formula  symmetry  case  theory  remark  result  experimental value
beta-MnO2  P42/mnm  -  PW91  not the ground state  largest atomic spin magnetic moment 2.643 μB  ordered moment = 2.34 μB (for Mn)
NiCoO3  R-3, No. 148  neutral interstitial lithium atom (Li_i), 40-atom host supercell  DFT-PBEsol  -  electronic density of states near the Fermi level (within about 0.4 eV) 0.508 states/eV per atom; spin polarization around the Fermi energy 44.75 %; total spin moment per cell 8.995 μB; largest atomic spin magnetic moment 0.857 μB  -
magnesium fluoride  Imma, No. 74  -  DFT-PBE  -  length of lattice vector a 3.905 Å; b-axis lattice constant 6.388 Å; length of lattice vector c 8.958 Å  -
AlGa2PAs2  Cm, No. 8  -  DFT-PBEsol  -  hole effective mass (harmonic mean over directions) 0.193 m₀; G_Hill 44.55 GPa; isotropic Young's modulus in the Voigt–Reuss–Hill (VRH) scheme 111.6 GPa; Poisson's ratio ν_H in the Hill approximation 0.253; estimated Vickers hardness (empirical correlation) 6.727 GPa  -